Compound; Space group; Case; Theory; Result; experiment
ordered Si0.5Ge0.5; Imm2; +0.5% biaxial strain parallel to (010); PET-OMAD-S (machine-learned potential); "ΔE vs. the undeformed cell 0.520 meV per atom; mean in-plane stress σ_∥ (positive = tensile) 0.791 GPa"; -
MgCu2-type BaPt2; -; -; DFT-PBE; average volume per atom 21.9 Å³ per atom; -
θ-aluminium oxide; -; uniaxially strained by +2.4% along [001]; rigid-ion Morse (force field); average volume per atom 8.9 Å³ per atom; unstrained Al2O3 (C2/m): volume = 9.37 Å³/atom (diffraction)
NaCl-type gadolinium monosulfide; -; +1.5% biaxial strain parallel to (11-20); DFT-PBEsol; net magnetic moment μ 0.00 μ_B/atom; -